{"formula": "Na4MgCdCl8", "sg": "P2/m", "xc": "DFT-PBEsol", "density [g/cm³]": 2.697, "mean distance to the nearest neighbour [Å]": 2.617, "lattice constant a [Å]": 6.936, "lattice constant b [Å]": 3.851, "lattice constant c [Å]": 11.81, "β of the conventional cell [°]": 90.46}
{"formula": "spinel Mg2SiO4", "case": "Al-for-Si substitution (Al_Si), 1 in every 4 substituted", "xc": "DFT-PBEsol", "substitution energy [eV]": 2.44}
{"formula": "Ta2NbW3C5", "sg": "P1", "xc": "revPBE", "density of states within about 0.4 eV of the Fermi level [states/eV per atom]": 0.383}
{"formula": "SnSi2Ge3(0 1 0) slab", "sg": "Imm2", "case": "12.1-Å-thick slab passivated with hydrogen", "xc": "DFT-PBE", "remark": "doubtful: it includes the strain energy of another functional's geometry", "surface energy relative to the bulk and H2 molecules [J/m²]": 0.249}
{"formula": "CaCO", "sg": "I4mm", "case": "(100) surface, 3.6 Å film", "xc": "DFT-PBE", "work function [eV]": 3.01}
{"formula": "scandium indium nitride (ScInN2)", "sg": "R-3m", "case": "(11-20) facet, film thickness 9.8 Å", "xc": "DFT-PBE", "remark": "doubtful: it includes the strain energy of another functional's geometry", "surface energy [J/m2]": 2.00}
{"formula": "WPSb(0 1 0) slab", "sg": "Cmc2_1", "case": "film thickness 18.1 Å", "xc": "r2SCAN+rVV10", "calculated band gap [eV]": 0.00}
{"formula": "211 MAX phase AlNb2C", "case": "neutral interstitial C (C_i), 32-atom cell, chemical potentials of the pure elements", "xc": "DFT-PBE", "formation energy [eV]": 0.93}
{"formula": "ZrSeS2", "case": "Hf-for-Zr substitution (Hf_Zr) (next to 4 S and 4 Se) in a sheet, 1 in every 8 substituted", "xc": "DFT-r2SCAN", "lattice constant a [Å]": 3.689, "lattice constant b [Å]": 5.292, "height between the outermost atoms [Å]": 6.190, "mean distance from the doped site to its 8 nearest neighbours [Å]": 2.699, "change in area per atom [%]": -0.261}
{"formula": "H4MgZnO4", "sg": "C2/m", "case": "Cu-for-Mg substitution (Cu_Mg), 1 in every 4 substituted", "xc": "PBE+D3(BJ)", "lattice constant a [Å]": 10.74, "lattice constant b [Å]": 3.208, "lattice constant c [Å]": 5.483, "mean distance from the doped site to its 6 nearest neighbours [Å]": 2.133, "change in volume per atom [%]": -0.363}
{"formula": "InGa3Se4", "sg": "P3m1", "case": "neutral Se vacancy (site 2 of 4), 32-atom cell, from the pure elements", "xc": "PBE+D3(BJ)", "formation energy [eV]": 3.06}
{"formula": "scandium gallium nitride (ScGaN2)", "sg": "Pmmn", "xc": "PET-OMat-S (machine-learned potential)", "volume [Å³/atom]": 10.7}
{"formula": "tantalum molybdenum nitride (TaMo3N4)", "sg": "P-3m1", "case": "(10-10) facet, film thickness 9.9 Å", "xc": "WC", "remark": "doubtful: it includes the strain energy of another functional's geometry", "surface energy [J/m2]": 2.43}
{"formula": "ZrGeTe4", "sg": "Cmc2_1", "xc": "DFT-r2SCAN", "volume [Å³/atom]": 31.4, "measured": "volume = 29.04 Å³/atom (150 K, diffraction)"}
{"formula": "aluminum indium phosphide (AlInP2)", "sg": "P-4m2", "xc": "PBE+D4", "volume [Å³/atom]": 22.7}
{"formula": "Ca3PI3", "sg": "I4_132", "case": "Te-for-I substitution (Te_I), 1 in every 12 substituted", "xc": "DFT-PBEsol", "lattice constant a [Å]": 12.18, "mean distance from the doped site to its 4 nearest neighbours [Å]": 3.094, "change in volume per atom [%]": -0.194}
{"formula": "NiS2", "sg": "Pnma", "case": "(001) surface, 11.1 Å film", "xc": "DFT-PBE", "mean distance to the nearest neighbour [Å]": 2.170, "distance between the film's outermost nuclei [Å]": 10.48, "shortest distance between two atoms [Å]": 2.074}
{"formula": "palladium silicide (PdSi)", "sg": "P2_13", "case": "(0 0 1) facet, film thickness 7.2 Å", "xc": "DFT-PBEsol", "surface energy [J/m2]": 0.77}
{"formula": "InGaAl2O6", "sg": "R3", "xc": "DFT-PBE", "formation energy [eV/atom]": -2.31}
{"formula": "Hg-In compound Hg3In", "sg": "Pmmn", "case": "(1 0 0) facet, film thickness 8.5 Å", "xc": "PET-OMAD-S (machine-learned potential)", "surface energy [J/m2]": 0.32}
{"formula": "BiSbS3", "sg": "Cm", "case": "sheet, 2 layers", "xc": "HSE06@PBE", "calculated band gap [eV]": 1.43}
{"formula": "indium aluminum phosphide (In4AlP5)", "sg": "R3m", "xc": "DFT-PBEsol", "lowest optical phonon at the zone centre (negative if imaginary) [cm⁻¹]": 39.54}
{"formula": "Si3CGe2", "sg": "I-4m2", "xc": "DFT-PBEsol", "remark": "doubtful", "density of states within about 0.2 eV of the Fermi level [states/eV per atom]": 0.041}
{"formula": "H4FeMnO4", "sg": "P2/m", "case": "sheet, 2 layers", "xc": "r2SCAN+rVV10", "remark": "not the ground state", "largest spin moment on one atom [μB]": 4.266}